Simulation summary

r²SCAN predicts that Co2BeB2 (P4/mbm) has a cell volume per atom of 7.7 Å^3/atom. PBE predicts that cupric sulfide (Fd-3m, cubic) has a cell volume per atom of 14.5 Å^3/atom. In experiments on CuS (P63/mmc), the volume is 16.96 Å³/atom (295 K, diffraction). r²SCAN gives RaHfN2 (P4/nmm, tetragonal) a cell volume per atom of 18.7 Å^3/atom. r²SCAN predicts that ScAuGa (P-62m) has a cell volume per atom of 18.2 Å^3/atom.